Calculated properties

1. Zn2CdMg2O5 in R3m, rhombohedral, +3% strain along [0001], no Poisson relaxation: HSE06 theoretical band gap 2.00 eV
2. monoclinic ZrO2 in P21/c: PBEsol crystal density 5.866 g cm⁻³, average distance from each atom to its closest neighbor 2.082 Å, lattice parameter a 5.128 Å, unit-cell edge length b 5.212 Å, unit-cell parameter c 5.295 Å, conventional unit cell angle β 99.61 °; vs measured: density = 5.7 g/cm³ (monoclinic), a = 5.148, b = 5.203, c = 5.316 Å (on the paper's own axes)
3. WMoS2Se2 in P-6m2, +0.5% biaxial strain in the (0001) plane: r²SCAN+D3(BJ)-ATM elastic strain energy 0.791 meV/atom, average of the two in-plane principal stresses (tension taken as positive) 1.297 GPa
4. Li4SrTe2Br2 in P4/mmm: PBE E_form -1.31 eV per atom
5. NiMg3C4 in Immm, orthorhombic: PBEsol crystal density 3.549 g cm⁻³, average distance from each atom to its closest neighbor 1.809 Å, lattice parameter a 3.316 Å, unit-cell edge length b 4.323 Å, unit-cell parameter c 11.73 Å, average first-shell bond length around the Mg site 2.323 Å
6. beta-quartz SiO2, uniaxial strain ε = +3% along [1-100]: PBE theoretical band gap 5.45 eV; vs measured: unstrained SiO2 (phase not stated): band gap = 9.1 eV (298 K)
7. Dy2O2Te in I4/mmm, -0.75% biaxial strain in the (001) plane: CHGNet 0.3.0 (machine-learned potential) mean atomic volume 19.1 Å3/atom; vs measured: unstrained Dy2O2Te (I4/mmm): volume = 19.09 Å³/atom (diffraction)
8. orthorhombic MnLaO3, (001) in-plane biaxial strain of +0.8%: r2SCAN lattice parameter a 5.582 Å, unit-cell edge length b 7.902 Å, unit-cell parameter c 5.498 Å, crystal density 6.624 g cm⁻³, average distance from each atom to its closest neighbor 2.078 Å, d_min(La–first shell) 2.419 Å; vs measured: MnLaO3 (orthorhombic perovskite, O' phase, Pnma): a = 5.538, b = 5.748, c = 7.695 Å (300 K, Pbnm setting, diffraction characterization, on the paper's own axes); unstrained MnLaO3 (Pnma): density = 6600 kg/m³ (298 K, from lattice constants)